Compound	Space group	experiment	Functional	Remark	Highest phonon wavenumber at q = 0 (without LO–TO splitting) [cm⁻¹]
HfTi₂O₆	C2/m	-	r2SCAN	has imaginary modes; without LO-TO splitting	810
Bi₂NiAlO₆	R3	-	r2SCAN+U	without LO-TO splitting	644
AgVF6	C2/m	-	r2SCAN	has imaginary modes; without LO-TO splitting	640
LaTiSbO₆	P-31c	-	r2SCAN	without LO-TO splitting	710
ErNiGa2	Cmcm	-	r2SCAN	without LO-TO splitting	233
tetragonal PbTiO₃	P4mm	highest zone-centre phonon = 626.8 cm⁻¹ (tetragonal perovskite, ceramic, 300 K, unpolarised Raman)	r2SCAN	without LO-TO splitting	741
CsAuS3	C2/c	-	r2SCAN+rVV10	without LO-TO splitting	434
La3FeO7	Cmcm	-	r2SCAN+U	without LO-TO splitting	537
YBO₂Se	Cmc2₁	-	r2SCAN	without LO-TO splitting	1497
Mg₂PtSi	P6₃/mmc	-	r2SCAN	without LO-TO splitting	337
BiZn₂VO₆	P-1	-	r2SCAN	without LO-TO splitting	878
NaZnHP2O7	P-1	-	r2SCAN	without LO-TO splitting	2202